First-principles data

DFT (r2SCAN) predicts that Ca5Ru19P12 (P-62m) (remark: the magnetic order is undecided) has a net magnetic moment of 0.0 μB/atom.

DFT (r2SCAN) gives a hexagonal GaPtMn(0001) slab a work function of 3.8 eV.

r2SCAN+rVV10 gives Ga₂Co₂Ge (P3̄m1) a volume of 13 Å³/atom.

DFT (r2SCAN) predicts that ZnTi₂O (Cmcm) has a volume of 13 Å³/atom.

r2SCAN+U+rVV10 predicts that a MoNa₃O₄(120) slab (Pmn2₁) has a surface energy of 0.5 J/m2.

r2SCAN+rVV10 predicts that Ti₂HfO (Cmmm) has a formation energy of -1.6 eV/atom.

HSE06+D3 predicts that β-Ti₄Bi₂O₁₁ has a volume of 12 Å³/atom. Experiment gives it a volume of 12.24 Å³/atom (diffraction).

DFT (r2SCAN) gives AlHf₂Si₂ (Immm) a calculated band gap of 0.0 eV.

DFT (r2SCAN) predicts that Mn₂As (P4/nmm) has a density of 6.52 g/cm³, an energy above competing phases of -3 meV/atom, a cohesive energy of 3.47 eV/atom and a states at Fermi level of 0.42 per eV per atom.

hybrid DFT (HSE06) predicts that MgCu₂SiSeS₃ (Cm) has a calculated least direct gap of 2.69 eV and a calculated band gap with spin-orbit coupling of 2.68 eV.

the study of adsorption in BEEF-vdW (on RPBE's structures) gives the (11-1) surface of SrAu11In (C2/m) (slab: large) a spread of the adsorption energy of COOH over BEEF-vdW's ensemble of 0.20 eV, a spread of the adsorption energy of HCOO over BEEF-vdW's ensemble of 0.28 eV and a spread of the adsorption energy of COOH less that of HCOO over BEEF-vdW's ensemble of 0.21 eV.

r2SCAN+rVV10 gives Hf₃Te (I4̄) a surface energy of the lowest termination of the easiest face of 1.04 J/m² and a work function of the lowest termination of the easiest face of 3.98 eV.

DFT (r2SCAN) gives a neutral O vacancy in MgZn4O5 (P3m1) a change of the net moment by a vacancy of 0.00 μB.

DFT (r2SCAN) predicts that a ZrHf₃C₂(0001) slab (R3̄m) has a surface energy of 1.8 J/m2.

r2SCANh predicts that Sc₁₈Mo₂O₃₆S (P3̄) has a net magnetic moment of 0.0 μB/atom.

DFT (r2SCAN) gives TaTi₄C₅ (I4/mmm) a net magnetic moment of 0.0 μB/atom.

DFT (r2SCAN) gives CdGd₃O (Pm3̄m) a volume of 23 Å³/atom.

r2SCAN+D4 gives CuBiTe₂ (Pnma) a density of 7.34 g/cm³ and an energy above competing phases of 47 meV/atom.

DFT (r2SCAN) predicts that a TaCu₃Se₂S₂(110) slab (Cmm2) has a surface energy of 0.5 J/m2.

DFT (r2SCAN) predicts that LaB₃O₆ (C2/c) has a volume of 11 Å³/atom. As measured, LaB3O6 (C2/c) has a volume of 10.53 Å³/atom (diffraction).

r2SCANh gives Al₃Ga₂₈AsO₄₈ (P1) a calculated band gap of 2.6 eV.

DFT (r2SCAN) predicts that Fe2AlB2 (Cmmm) has a net magnetic moment of 0.6 μB/atom. Measurements on it find a saturation moment per atom of 0.5 μB (orthorhombic AlFe2B2 type, powder, SQUID magnetometry).

r2SCAN+rVV10 predicts that SrGeO₃ (P2₁/c) has a formation energy of -2.6 eV/atom.

DFT (r2SCAN) predicts that GaMnGe (P4/nmm) has a net magnetic moment of 0.0 μB/atom. In the lab, it shows a net moment of 0.553 μB/atom (at 4.2 K, from the saturation magnetisation).